{"formula": "NiWO4", "sg": "P2/c", "expt.": "a = 4.599, b = 5.664 Å (monoclinic wolframite, 300 K, powder XRD, on the paper's own axes)", "xc": "optB88-vdW", "lattice parameter a [Å]": 4.575, "b [Å]": 5.687, "unit-cell edge length c [Å]": 4.942, "lattice parameter β [°]": 89.90}
{"formula": "titanite-type CaSi2O5", "expt.": "CaSi2O5 (P-1): formation enthalpy = -2483 kJ/mol (by high-temperature oxide melt calorimetry)", "xc": "PBEsol", "formation enthalpy [eV per atom]": -2.97}
{"formula": "triclinic CsCuS6", "sg": "P-1", "xc": "r²SCAN0", "formation enthalpy [eV per atom]": -0.44}
{"formula": "cubic CeRh3", "sg": "Pm-3m", "expt.": "a = 4.02 Å (Cu3Au type)", "xc": "HSE06+D3", "lattice parameter a [Å]": 3.947}
{"formula": "tetragonal SrO2", "sg": "I4/mmm", "expt.": "a = 3.57, c = 6.63 Å (tetragonal, X-ray diffraction)", "xc": "r²SCAN0", "lattice parameter a [Å]": 3.523, "unit-cell edge length c [Å]": 6.608}
{"formula": "InGaO3 II", "expt.": "InGaO3 (β-Ga2O3 type, C2/m): band gap = 3.3 eV (approximate)", "xc": "r²SCANh", "calculated bandgap [eV]": 3.16}
{"formula": "Pd2TiIn", "sg": "Fm-3m", "xc": "SCAN", "volume [A^3/atom]": 16.2}
{"formula": "cubic SrGeO3", "sg": "Pm-3m", "xc": "optB86b-vdW", "polycrystalline shear modulus G [GPa]": 126, "tensile modulus (isotropic) [GPa]": 304, "polycrystalline Poisson's ratio ν": 0.208, "C11 [GPa]": 306, "C12 [GPa]": 108, "C13 [GPa]": 108}
{"formula": "orthorhombic Cs2HgCl4", "sg": "Pnma", "xc": "rVV10", "formation enthalpy [eV per atom]": -1.60}
{"formula": "Heusler Pd2HfAl", "expt.": "Debye temperature = 182 K (polycrystal, calorimetric, T³ term of the low-temperature heat capacity)", "xc": "BEEF-vdW", "longitudinal velocity of sound [km/s]": 4.20, "transverse speed of sound [km/s]": 1.51, "Debye temp. [K]": 198}
{"formula": "wurtzite BeO", "expt.": "a = 2.698 Å", "xc": "BLYP", "lattice parameter a [Å]": 2.725, "unit-cell edge length c [Å]": 4.429}
{"formula": "CoSb2O6", "sg": "P42/mnm", "expt.": "a = 4.649, c = 9.276 Å (powder, neutron diffraction)", "xc": "HSE06", "lattice parameter a [Å]": 4.667, "unit-cell edge length c [Å]": 9.282}